{"formula": "FeSbS4", "sg": "#187", "xc": "PBE+D3(BJ)", "total magnetic moment per atom [μB per atom]": 0.3}
{"formula": "TiAl2", "sg": "Cmmm", "case": "+0.75% biaxial strain in the (001) plane", "xc": "r²SCAN", "electronic density of states near the Fermi level (within about 0.2 eV) [states/eV per atom]": 0.406}
{"formula": "WMo", "sg": "#65", "case": "-2% biaxial strain in the (100) plane", "xc": "GGA-PBEsol", "N(E_F) [states/eV per atom]": 0.549, "mean magnitude of the group velocity on the Fermi surface [10⁵ m/s]": 8.121, "strain energy [meV atom⁻¹]": 23.61, "⟨σ_∥⟩ (tension positive) [GPa]": -12.30}
{"formula": "Cd4ZnSe5", "sg": "#119", "case": "-0.8% uniaxial strain along [001]", "xc": "GGA-PBEsol", "harmonic mean of the directional hole effective masses [m0]": 0.154, "strain energy [meV atom⁻¹]": 0.173, "stress along the uniaxial loading direction (positive for tension) [GPa]": -0.226}
{"formula": "AlInN2", "sg": "#8", "case": "+1.5% biaxial strain in the (001) plane", "xc": "r²SCAN", "remark": "without LO-TO splitting", "top zone-centre optical mode [cm⁻¹]": 706}
{"formula": "Sc5Al3N8", "sg": "#166", "case": "-4.5% uniaxial strain along [1-100], other dimensions held", "xc": "SevenNet-l3i5+D3(BJ) (machine-learned potential)", "strain energy [meV atom⁻¹]": 27.46, "stress along the uniaxial loading direction (positive for tension) [GPa]": -20.45}
{"formula": "FeI2", "case": "two-dimensional crystal, +2% uniaxial strain along a shortest lattice vector, other dimensions held", "xc": "SevenNet-l3i5 (machine-learned potential)", "strain energy [meV atom⁻¹]": 1.692, "σ_2D (uniaxial, tensile positive) [N/m]": -0.207}
{"formula": "Ga2TeSe", "sg": "#156", "case": "P3m1 order with 17% unlike pairs", "xc": "PBE+D3(BJ)", "density [g/cm³]": 5.294, "avg. NN distance r_NN [Å]": 2.517, "lattice parameter a [Å]": 3.937, "cell parameter along the c axis [Å]": 32.34}
{"formula": "Fe", "sg": "#225", "xc": "rVV10", "remark": "doubtful", "electronic density of states near the Fermi level (within about 0.2 eV) [states/eV per atom]": 1.737, "mean magnitude of the group velocity on the Fermi surface [10⁵ m/s]": 3.569, "Hill shear modulus [GPa]": 172.8, "Hill-averaged Young's modulus [GPa]": 432.7, "C11 [GPa]": 428.7, "C12 [GPa]": 221.4, "measured": "Fe (alpha, bcc, Im-3m): shear modulus 80.26 GPa; Fe (bcc, Im-3m): Young's modulus 211 GPa"}
{"formula": "CaPbTi2O6", "sg": "#123", "xc": "AM05", "formation energy from the elements [eV per atom]": -2.8}
{"formula": "CrN", "sg": "#139", "xc": "r²SCAN", "electronic density of states near the Fermi level (within about 0.4 eV) [states/eV per atom]": 0.180, "largest atomic spin magnetic moment [Bohr magnetons]": 2.572, "measured": "CrN (orthorhombic antiferromagnetic, Pnma): ordered moment 2.36 μB (for Cr, neutron diffraction)"}
{"formula": "SiGe", "sg": "#8", "xc": "SevenNet-0 (machine-learned potential)", "atomic volume [A^3/atom]": 22}
{"formula": "fcc Ag", "xc": "PBE+rVV10L", "C44 [GPa]": 47.28, "Poisson's ratio (Voigt–Reuss–Hill average)": 0.362, "longitudinal wave velocity of the polycrystalline aggregate [km s⁻¹]": 3.725, "isotropic aggregate V_S [km s⁻¹]": 1.731, "Debye temperature from elastic wave velocities [K]": 224.1, "measured": "C44 46 GPa (single crystal, 300 K), Poisson's ratio 0.367 (293 K, isotropic aggregate), longitudinal speed of sound 3640 m/s (fcc, 293 K), transverse speed of sound 1600 m/s, or 1.6 km/s, Debye temperature 225 K (bulk)"}
{"formula": "BaSnF6", "sg": "#148", "case": "-0.75% biaxial strain in the (0001) plane", "xc": "r²SCAN", "strain energy [meV atom⁻¹]": 1.055, "⟨σ_∥⟩ (tension positive) [GPa]": -0.842}
{"formula": "Hf2Ti3NbN6", "sg": "#12", "case": "+1% biaxial strain in the (001) plane", "xc": "GGA-PBEsol", "atomic volume [A^3/atom]": 10}
{"formula": "rutile-type TaO2", "xc": "GGA-PBE", "atomic volume [A^3/atom]": 12, "measured": "TaO2 (I41/a): volume 11.31 Å³/atom (diffraction)"}
{"formula": "Ba2ZrSnO6", "sg": "#123", "case": "+3% uniaxial strain along [001]", "xc": "GGA-PBEsol", "remark": "doubtful", "harmonic mean of the directional hole effective masses [m0]": 1.455}
{"formula": "MoSeTe", "sg": "#160", "xc": "PBE+D3(BJ)", "formation energy from the elements [eV per atom]": -0.5}
{"formula": "orthorhombic HgO", "case": "+1.5% shear strain between [001] and [100]", "xc": "PBE+D3(BJ)", "lowest zone-centre optic mode frequency (negative when imaginary) [cm⁻¹]": 35.56, "one-third of the trace of the high-frequency dielectric tensor": 6.159, "static refractive index n(0) averaged over directions": 2.482, "measured": "unstrained HgO (Pnma): refractive index 2.5 (293 K)"}
{"formula": "AuMnSi", "sg": "F-43m", "xc": "SevenNet-l3i5 (machine-learned potential)", "remark": "without LO-TO splitting", "top zone-centre optical mode [cm⁻¹]": 123}
{"formula": "Mg2SnGeO6", "sg": "#146", "case": "+2% uniaxial strain along [11-20]", "xc": "r2SCAN+rVV10", "average electron effective mass [m0]": 0.31}
{"formula": "cubic SrTiO3", "case": "-1.2% uniaxial strain along [110]", "xc": "HSE", "calculated minimum direct energy gap [eV]": 3.638, "measured": "unstrained SrTiO3 (cubic perovskite, Pm-3m): smallest direct gap 3.75 eV"}
{"formula": "VW3S8", "sg": "#44", "xc": "GFN1-xTB (tight binding)", "atomic volume [A^3/atom]": 17}
{"formula": "Mg4AuBi2Sb3", "sg": "#6", "xc": "revTPSS", "electronic density of states near the Fermi level (within about 0.2 eV) [states/eV per atom]": 0.083}
{"formula": "PbSnBr4", "sg": "#129", "xc": "r2SCAN+rVV10", "average electron effective mass [m0]": 0.33}
{"formula": "GaAl2B3N6", "sg": "#8", "xc": "PBE+D3(BJ)", "average electron effective mass [m0]": 0.58}
{"formula": "TaNb2N3", "sg": "#155", "case": "-3% biaxial strain in the (0001) plane, other dimensions held", "xc": "PET-MAD-S 1.6 (machine-learned potential)", "remark": "without LO-TO splitting", "top zone-centre optical mode [cm⁻¹]": 632}
{"formula": "Pb2HfTiO6", "sg": "#25", "xc": "GGA-PBE", "remark": "doubtful", "average electron effective mass [m0]": 1.10}
{"formula": "CsCl-type PdMg", "xc": "r²SCAN", "atomic volume [A^3/atom]": 16, "measured": "volume 15.78 Å³/atom (diffraction)"}
{"formula": "ThMoB4", "sg": "Cmmm", "xc": "GGA-PBEsol", "lowest zone-centre optic mode frequency (negative when imaginary) [cm⁻¹]": 131.0}
{"formula": "Pb2MoWO8", "sg": "I-4", "xc": "GGA-PBE", "harmonic mean of the directional hole effective masses [m0]": 1.504}
{"formula": "ZrTa2Ge3", "sg": "#164", "xc": "GGA-PBE", "electronic density of states near the Fermi level (within about 0.2 eV) [states/eV per atom]": 0.531}